DFT-r2SCAN predicts that CrAu4 (I4/m) (remark: not the ground state; without LO-TO splitting) has a highest phonon wavenumber at q = 0 (without LO–TO splitting) of 174 cm⁻¹.

rVV10 predicts that Cd4ZnHgSe6 (P1) (remark: doubtful: it includes the strain energy of another functional's geometry) has a heat of formation of -0.49 eV per atom.

DFT (LDA) gives ordered Rb0.5Na0.5LiTe (P4mm) an electron effective mass m* of 0.23 m_0.

DFT-PBEsol predicts that NbPt6Sn (P4/mmm) has a volume of 15.8 Å^3/atom.

SevenNet-l3i5 (machine-learned potential) gives Ag2TaPO6 (P-1) a bulk modulus K of 55 GPa.

PBEsol+U predicts that BaCaOS (P63mc) has a bulk modulus K of 53 GPa.

DFT-r2SCAN predicts that Zn3PCl2I (Pm) has an a-axis lattice constant of 6.718 angstrom, a unit cell dimension b of 4.031 angstrom, a lattice parameter c of 6.751 angstrom, a density of 3.871 g/cc, an average nearest-neighbor distance of 2.371 angstrom and a β (conventional cell) of 94.53 degrees.

SevenNet-0 (machine-learned potential) gives Ti2AgAl8 (P4/mmm) (remark: without LO-TO splitting) a highest phonon wavenumber at q = 0 (without LO–TO splitting) of 294 cm⁻¹.

DFT-PBEsol gives ZrSi2 (Cmcm) (at 3 GPa) a lowest optical phonon frequency at Γ (imaginary shown as negative) of 164.0 cm⁻¹.

BEEF-vdW predicts that magnesium oxide (MgO) (+3.6% equibiaxial strain in (110)) has a volume of 10.3 Å^3/atom. Experimentally, unstrained MgO (Fm-3m) has a volume of 9.34 Å³/atom (diffraction).

r2SCAN+D3(BJ)-ATM predicts that Al4SiC4 (P63mc) (+1.5% uniaxial strain along [11-20]) has a strain energy per atom of 2.608 meV/atom and a uniaxial stress (tension positive) of 4.965 GPa.

DFT-r2SCAN gives CaHfN2 (P4/nmm) an a-axis lattice constant of 3.932 angstrom, a lattice parameter c of 8.127 angstrom, a density of 6.519 g/cc and an average nearest-neighbor distance of 2.110 angstrom.

DD-r2SCANH predicts that barium zincate (BaZnO2) (Cmcm) (+1% equibiaxial strain in (010)) has a calculated smallest direct gap of 4.870 eV.

DFT-PBEsol predicts that BaMgBiF (P4/nmm) (+1% equibiaxial strain in (001)) has a volume of 26.3 Å^3/atom.

DFT-HSE06 gives chalcopyrite MgSiP2 (I-42d) a calculated smallest direct gap of 2.003 eV. When it is measured, the band gap is 2.34 eV (chalcopyrite, UV-vis-NIR transmittance).

r2SCAN+rVV10 predicts that AgCuAl2O4 (P-6m2) (-1.2% equibiaxial strain in (0001)) has a calculated energy gap of 1.27 eV.

AM05 predicts that CaHgSe2 (R-3m) has a volume of 24.6 Å^3/atom.

PET-OMat-S+D3(BJ) (machine-learned potential) predicts that WSSe (P-3m1) (-0.8% equibiaxial strain in (0001)) has a strain energy per atom of 1.885 meV/atom and a mean in-plane stress σ∥ (positive = tensile) of -2.035 GPa.

DFT-PBEsol gives HfTi2SiO8 (Cmm2) a directionally averaged hole effective mass (harmonic mean) of 2.236 m_0.

GFN1-xTB (tight binding) predicts that ordered In0.75Ga0.25P (R3m) has a volume of 25.3 Å^3/atom.

MACE-MPA-0 (machine-learned potential) predicts that TlSb2O4Br (P4/mmm) has a heat of formation of -1.19 eV per atom.

r2SCAN+rVV10 predicts that Hg2MnZnS2Se2 (P1) ((001) biaxial strain, ε∥ = +3%, ε⊥ = 0) has a magnetic moment of 0.00 μB/atom.

BEEF-vdW gives LiPd2Sn (Fm-3m) a heat of formation of -0.63 eV per atom.

DFT-PBEsol predicts that ordered Mg0.25Hg0.375Zn0.375Se (P3m1) has a stiffness matrix element C44 of 13.97 GPa, a Poisson's ratio (Voigt–Reuss–Hill average) of 0.358, a polycrystalline longitudinal elastic wave velocity vl of 3.561 km/s, a polycrystalline shear wave velocity of 1.674 km/s and a Debye temperature (elastic) of 190.1 K.

PET-OMat-S (machine-learned potential) predicts that Y2NS (P63/mmc) has a VRH shear modulus G of 74.36 GPa, an E_Hill of 183.2 GPa, a stiffness matrix element C11 of 202.1 GPa, a stiffness matrix element C12 of 63.52 GPa, a stiffness matrix element C13 of 69.78 GPa and a stiffness matrix element C33 of 216.2 GPa.

DFT-HSE06 predicts that Ge6SSe4Te (P3m1) has an electron effective mass m* of 0.24 m_0.

MACE-MPA-0 (machine-learned potential) predicts that InGa2SbAs4 (Pmm2) (lattice parameters set to InGa2AlAs4 values) (remark: without LO-TO splitting) has a highest phonon wavenumber at q = 0 (without LO–TO splitting) of 279 cm⁻¹.

BEEF-vdW gives Ag2HgSnS3Se (Cm) (ε_[010] = -2%, uniaxial) a lowest optical phonon frequency at Γ (imaginary shown as negative) of 21.19 cm⁻¹.

DFT-PBEsol gives titanium nitride (TiN) (+2% equibiaxial strain in (111)) (remark: without LO-TO splitting) a highest phonon wavenumber at q = 0 (without LO–TO splitting) of 513 cm⁻¹.

DFT-r2SCAN predicts that ordered Ga0.8Al0.2As0.4Sb0.6 (Cm) has an a-axis lattice constant of 13.94 angstrom, a unit cell dimension b of 4.214 angstrom, a lattice parameter c of 10.31 angstrom, a density of 5.173 g/cc, an average nearest-neighbor distance of 2.537 angstrom and a β (conventional cell) of 119.6 degrees.

SOGGA gives Pt8Sn (I4/mmm) a heat of formation of -0.18 eV per atom.

DFT (LDA) gives ordered In0.5Ga0.5BAs2 (Amm2) a lowest optical phonon frequency at Γ (imaginary shown as negative) of 48.59 cm⁻¹.